{"formula": "dicobalt silicide", "sg": "Fm-3m, no. 225", "case": "in the Ir2Si lattice", "xc": "r2SCAN", "DOS within ~0.2 eV of EF [states/eV per atom]": 1.510, "Fermi-surface average of vF [10⁵ m/s]": 2.350, "spin polarisation near the Fermi level [%]": -79.85, "largest local spin magnetic moment μ_spin [Bohr magnetons]": 0.862}
{"formula": "Cd3 Hg1 S1 Te3", "sg": "R3m, no. 160", "xc": "rev-vdW-DF2", "E_form [eV per atom]": -0.36}
{"formula": "HfMnGa", "sg": "I4mm", "xc": "r2SCAN", "softest optical mode frequency at q = 0 (negative if unstable) [cm^-1]": 168.0}
{"formula": "Be2HgZn3O6", "sg": "P3m1", "xc": "r2SCAN", "E_form [eV per atom]": -1.67}
{"formula": "Ge1 K2 Na2 O4", "sg": "C2/m, no. 12", "xc": "r²SCAN-L", "cell volume per atom [Å³/atom]": 14.6}
{"formula": "Hf2WRu", "sg": "P4/mmm", "xc": "OFR2", "cell volume per atom [Å³/atom]": 17.2}
{"formula": "Ba3SrN4Cl2", "sg": "P1", "xc": "HSE06", "DOS within ~0.2 eV of EF [states/eV per atom]": 0.135}
{"formula": "indium(III) phosphide", "sg": "P63/mmc, no. 194", "xc": "vdW-DF3-opt2", "cell volume per atom [Å³/atom]": 21.2, "experimental value": "InP (F-43m): volume 25.41 Å³/atom (diffraction)"}